Simulation summary

## orthorhombic Cu6AlSn (Pmm2)
SevenNet-l3i5 (machine-learned potential) results
shear modulus (VRH average): 29.30 GPa
Young's modulus E in the Hill approximation: 81.51 GPa

## rutile SnO2
LDA results
shear modulus (VRH average): 91.60 GPa
Young's modulus E in the Hill approximation: 239.5 GPa
elastic tensor component C11: 246.8 GPa
elastic tensor component C12: 180.1 GPa
elastic tensor component C13: 154.8 GPa
elastic tensor component C33: 428.5 GPa
experimental value: shear modulus = 101 GPa (single crystal, Voigt-Reuss-Hill average of ultrasonic elastic constants), Young's modulus = 263 GPa (298 K), C11 = 262 GPa (single crystal, ultrasonic pulse superposition), C12 = 177.2 GPa (single crystal), C13 = 155.5 GPa (cassiterite (rutile structure), 298 K), C33 = 449.6 GPa (cassiterite (rutile structure), 298 K)

## monoclinic NdPb2VO6 (C2/c)
PBE+U results
remark: 4f levels left out
calculated k-mesh bandgap (can be wider than the actual bandgap, values under 0.1 eV given as 0): 1.31 eV

## monoclinic TiSi2O6 (C2), -1.5% (001) biaxial strain
rigid-ion Morse (force field) results
volume per atom: 14.0 Å³/atom

## cubic Mo6CoIr (Pm-3)
PBE results
volume per atom: 15.1 Å³/atom

## trigonal ordered In0.25Ga0.75Se0.5S0.5 (P3m1), ε_[11-20] = -1%, uniaxial
PET-OMAD-S+D3(BJ) (machine-learned potential) results
volume per atom: 22.5 Å³/atom

## orthorhombic CdN2 (Pna2_1)
HSE03 results
calculated energy band gap: 1.58 eV

## orthorhombic NbTiSi4 (F222)
PET-OMat-S (machine-learned potential) results
remark: without LO-TO splitting
highest phonon wavenumber at q = 0 (without LO–TO splitting): 416 cm-1

## tetragonal NbP (I4_1md)
LDA results
volume per atom: 15.4 Å³/atom

## hexagonal ordered PdSe0.5Te0.5 (P-6m2), +2% (11-20) biaxial strain
PBEsol+SOC results
density of states within about 0.2 eV of the Fermi energy: 0.537 states/eV per atom

## hexagonal La5Ge3 (P6_3/mcm)
MACE-MPA-0 (machine-learned potential) results
volume per atom: 29.9 Å³/atom

## rhombohedral ordered LiTa0.5Nb0.5O3 (R3), +1.6% (0001) biaxial strain
PBEsol results
orientationally averaged effective hole mass (harmonic average): 2.143 m_0
total energy per atom referenced to zero strain: 3.169 meV per atom
mean in-plane stress σ∥ (positive = tensile): 3.422 GPa